Calculated properties

* CsTl3K4S4 in Pm: MN12-SX calculated band gap 2.19 eV
* YInI6 in C2: PET-OMAD-S+D3(BJ) (machine-learned potential) softest optical mode frequency at q = 0 (negative if unstable) 39.00 cm-1
* Mg3Nb6O11 in P-3m1, Rh_Mg defect (4-fold site), 1 in 6: PBEsol+DMFT largest persistent d-electron local moment in the paramagnet 2.616 μ_B, maximum short-time (τ = 0) d-shell moment 2.692 μ_B
* TaV2Mn3 in P4/mmm, (101) surface, 8.3 Å film: hybrid DFT (HSE06) near-Fermi-level density of states (DOS, window half-width ≈ 0.2 eV) 0.438 states/eV per atom
* Y2Ir4CuP3 in P-4m2, S_P defect (4-fold site), 1 in 12: DFT (PBEsol) (remark: doubtful: the average over energy may be far from the value at the Fermi level itself, and can even change the other way) near-Fermi-level density of states (DOS, window half-width ≈ 0.4 eV) 0.384 states/eV per atom
* Sc2MoO6 in P42/mnm, (001)-oriented surface, 13.9 Å film: HISS ionisation energy 5.63 eV
* PrRh2Si2 in I4/mmm, (100)-oriented surface, 4.0 Å film: PBEsol+U+SOC magnetic moment per atom 0.42 μ_B/atom
* rock-salt indium(II) selenide in Fm-3m, (001)-oriented surface, 8.7 Å film: HSE12s (remark: doubtful) E_vac − E_F 4.33 eV [lab value: InSe (R3m): work function = 4.5 eV ((001) face, XPS secondary-electron cutoff)]
* Sr2PbO4-type cadmium orthostannate, Li_Cd defect, 1 in 8: TASK net μ_spin per cell 1 μ_B, largest atomic spin magnetic moment 0.178 μ_B
* Zr2Nb5C3 in R-3m, neutral Nb vacancy (site 2 of 3), 40-atom cell: DFT (r2SCAN) average displacement of first-nearest-neighbor atoms away from the defect site 0.005 Å, max. displacement of host atoms 0.107 Å
* MoVSeTe3 in C2/m, atomically thin sheet, 1 layer: DFT (LDA) magnetic moment per atom 0.13 μ_B/atom
* Hf3Zr2S8Te2 in P-3m1, neutral V_S defect (site 1 of 4), 45-atom cell, from the pure elements: rVV10 defect formation energy 3.81 eV